CHGNet 0.3.0+D3(BJ) (machine-learned potential) predicts that α-Bi2O3 [P21/c] (-0.8% biaxial strain in the (001) plane) (remark: doubtful: it relaxed to a cell whose proportions differ from the given one's by over 8%) has an average volume per atom of 16.0 Å3/atom. In the lab, unstrained Bi2O3 (P21/c) shows a volume of 16.47 Å³/atom (diffraction).
r2SCAN meta-GGA gives tetragonal TiAu4 [I4/m, tetragonal] (+1.5% uniaxial strain along [100], other dimensions held) an average distance from each atom to its closest neighbor of 2.815 angstrom, a shortest center-to-vertex distance in the Au coordination polyhedron of 2.796 angstrom and a maximum first-shell bond length around gold of 3.085 angstrom.